Simulation summary

We ran DFT-PBE on GeTe2O6 [P21/c] and found that its computed smallest direct gap is 3.862 eV.
When As2 Fe1 [#58] (in the unit cell of RuAs2) is calculated with DFT-PBE, the computed smallest direct gap is 0.371 eV.
When Al2 N1 P1 [#187] is calculated with DFT-HSE06, the computed smallest direct gap is 1.810 eV.
We ran DFT (LDA) on BiSbS2I2 [Pmn21] and found that its computed smallest direct gap is 1.527 eV.
In experiments on Cs2LiYCl6 (Fm-3m) at ambient pressure, the band gap is 7.5 eV (estimate from optical spectroscopy). We ran HSE06+D3(BJ) on elpasolite Cs2LiYCl6 (at 1.5 GPa) and found that its computed smallest direct gap is 6.332 eV.
We ran DFT (LDA) on a sheet of MoS3 (+0.5% biaxial strain in its plane) and found that its computed smallest direct gap is 0.767 eV.
Experimentally, HfSe2 (P-3m1) has a smallest direct gap of 2.02 eV (1T, reflectivity). We ran PBE+D3(BJ) on 1T-HfSe2 [P-3m1] and found that its computed smallest direct gap is 1.376 eV.
When ordered CsPbCl1.5I1.5 [#115] is calculated with DFT-PBEsol, the computed smallest direct gap is 1.458 eV.